Computed values

According to GW (G0W0@PBE), C5Si (space group P3m1) (+1.5% biaxial strain in the (0001) plane) has a computed band gap of 2.43 eV.

At the r²SCAN level, Ga2Al2N2AsP (space group P2) shows a computed band gap of 0.00 eV.

According to PBE+D3(BJ), cristobalite-type boron phosphate (space group I-4, No. 82) (-3% isotropic strain within the (001) plane) has a computed band gap of 7.39 eV.

According to GGA-PBE, GeGaSbTe4 (space group I-4m2) has a computed band gap of 0.00 eV.

At the HSE06 level, HfZrTi2O8 (space group Cm) (-2% uniaxial strain along [010]) shows a computed band gap of 5.09 eV.

At the PBEsol+SOC level, orthorhombic MoNbC2 (space group Pmm2, No. 25) shows a computed band gap of 0.00 eV.

At the WC level, tetragonal Sn2SSe (space group P4/mmm, No. 123) (uniaxially strained by -0.8% along [100]) shows a computed band gap of 0.00 eV.

According to LDA, monoclinic HfZrO4 (space group P2_1, No. 4) has a computed band gap of 3.66 eV.

According to PBE0, Pb3HfZr2O9 (space group Cmmm) has a computed band gap of 4.22 eV.

At the PBE0 level, rhombohedral NbTaLi2O6 (space group R3, No. 146) shows a computed band gap of 5.69 eV.

When AlGa2N3 (alloy, P63mc) is measured, the band gap is 4.09 eV (film, photoluminescence peak). At the HSE06@PBE level, monoclinic AlGa2N3 (space group Cm, No. 8) (biaxially strained by -4.5% in the (100) plane, cell otherwise fixed) shows a computed band gap of 4.29 eV.

At the r2SCAN+rVV10 level, hexagonal VWAs2Cl2 (space group P-6m2, No. 187) (at p = 6 GPa) shows a computed band gap of 0.00 eV.

According to PBE0, rhombohedral Al2PAs (space group R3m, No. 160) has a computed band gap of 2.78 eV.

According to GGA-PBE, monoclinic SnPdAg2 (space group Pm, No. 6) (uniaxially strained by +1.6% along [100]) has a computed band gap of 0.00 eV.

According to WC, Pb2CoZnS4 (space group P4/mmm) (at 1 GPa) has a computed band gap of 0.00 eV.

At the HSE06@PBE level, rhombohedral HfZnP2 (space group R3m, No. 160) (at p = 4 GPa) shows a computed band gap of 1.22 eV.

Experimentally, PbSe (NaCl type, Fm-3m) at ambient pressure has a band gap of 0.26 eV (at L). At the LDA level, rocksalt lead selenide (at p = 2 GPa) shows a computed band gap of 0.16 eV.

According to PW91, rhombohedral AlBiO3 has a computed band gap of 2.95 eV.

According to GGA-PBEsol, a sheet of As2Se3 has a computed band gap of 1.42 eV.

At the LDA level, orthorhombic In3P2As (space group Pmm2, No. 25) (remark: doubtful: the result may owe much to the strain of another method's geometry) shows a computed band gap of 0.00 eV.

According to LDA, Ti5V3Si8 (space group Cmmm) (+2% uniaxial strain along [001]) has a computed band gap of 0.00 eV.

According to LDA, rhombohedral Ni3Ag2SbO8 (space group R-3m, No. 166) (at p = 4 GPa) has a computed band gap of 0.00 eV.

Experimentally, NaSbTe2 (alloy, Fm-3m) has a band gap of 0.47 eV. At the r²SCAN level, trigonal NaSbTe2 (space group P3m1, No. 156) shows a computed band gap of 0.55 eV.

According to PBE+D3(BJ), monoclinic GeSiO4 (space group C2, No. 5) has a computed band gap of 4.19 eV.